Computed values

| compound | space group | theory | remark | ΔEf [eV/atom] | observed |
|---|---|---|---|---|---|
| Ti4CN3 | I4/mmm, #139 | HSE | - | -1.7 | - |
| Ba3OS2 | P-3m1 | OFR2 | - | -2.3 | - |
| SrYZn4 intermetallic | Immm, #71 | GGA-PBEsol | - | -0.3 | - |
| Rb2MnGeS4 | I-42m, #121 | HSE | - | -1.0 | - |
| SnZrSi2O7 | C2, #5 | MS-PBEl | - | -2.6 | - |
| CdZn5STe5 | Cm, #8 | GGA-PBEsol | - | -0.4 | - |
| CuInSSe | I212121, #24 | SCAN+rVV10 | doubtful: it includes the strain energy of another functional's geometry | -0.6 | - |
| Ti2Nb4C3 (titanium niobium carbide) | P-3m1, #164 | r2SCAN+SOC | - | -0.7 | - |
| MnOsSi4 (manganese osmium silicide) | P4/mmm, #123 | RPA@r2SCAN | - | -0.2 | - |
| Ag2ZnSiSSe3 | Cm, #8 | PET-OMat-S (machine-learned potential) | - | -0.4 | - |
| MgZrNi2 | Fm-3m | LDA | - | -0.4 | - |
| Au3TaSe4 (gold tantalum selenide) | P-43m, #215 | GGA-PBEsol | - | -0.3 | - |
| Rh3In4 intermetallic | R-3m, #166 | GGA-PBEsol | - | -0.4 | - |
| ordered Sn0.5Si0.5C3 | P3m1, #156 | r²SCAN | - | 1.0 | - |
| Cs5CuSbAs | R3m, #160 | rev-vdW-DF2 | - | -0.4 | - |
| OsIr3 intermetallic | Cmmm, #65 | RPA@r2SCAN | - | 0.0 | - |
| Pb3SnS4 (lead tin sulfide) | P4/mmm, #123 | HSE | - | -0.5 | - |
| Zr4Al3 intermetallic | P6/mmm, #191 | r²SCAN | - | -0.5 | - |
| NaRbTa2S4 (sodium rubidium tantalum sulfide) | P-3m1, #164 | WC | doubtful: it includes the strain energy of another functional's geometry | -1.2 | - |
| CsKAuAs | Ama2 | HSE | - | -0.5 | - |
| delta-CsPbI3 | - | AM05 | doubtful: it includes the strain energy of another functional's geometry | -1.1 | formation enthalpy = -538.9 kJ/mol (solution calorimetry in DMSO) |
| ordered BaTe1.5S0.5 | P1, #1 | WC | doubtful: it includes the strain energy of another functional's geometry | -1.2 | - |
| Tl2LiIrCl6 (thallium lithium iridium chloride) | I4/m, #87 | GGA-PBEsol | - | -1.0 | - |
| ScNi4Al intermetallic | Cmmm, #65 | RPA@r2SCAN | - | -0.5 | - |